Computed values

- Cs$_6$KRbBr$_4$I$_4$ (C2/m): SevenNet-0+D3(BJ) (machine-learned potential) (remark: doubtful: it relaxed to a cell whose proportions differ from the given one's by over 8%) cell volume per atom 49.2 Å³ per atom
- Ru2Ir (P-3m1): PET-OMat-S (machine-learned potential) cell volume per atom 14.0 Å³ per atom
- intermetallic MoIr (R$\bar{3}$m): MACE-MPA-0 (machine-learned potential) cell volume per atom 15.0 Å³ per atom [experiment: MoIr (Pmma): volume 14.64 Å³/atom (diffraction)]
- HfZrO4 (Pmmn): DFT (PBE) cell volume per atom 11.4 Å³ per atom
- Cd2ZnSTe2 (P3m1): DFT (PBEsol) cell volume per atom 28.6 Å³ per atom
- hafnium(IV) silicate (P$\bar{4}$2$_1$m): DFT (PBEsol) cell volume per atom 10.1 Å³ per atom [experiment: HfSiO4 (I41/amd): volume 10.73 Å³/atom (diffraction)]
- B27 titanium monosilicide: DFT (PBEsol) cell volume per atom 14.5 Å³ per atom
- Ga4AlAsPSb3 (P1): DFT (r2SCAN) cell volume per atom 25.7 Å³ per atom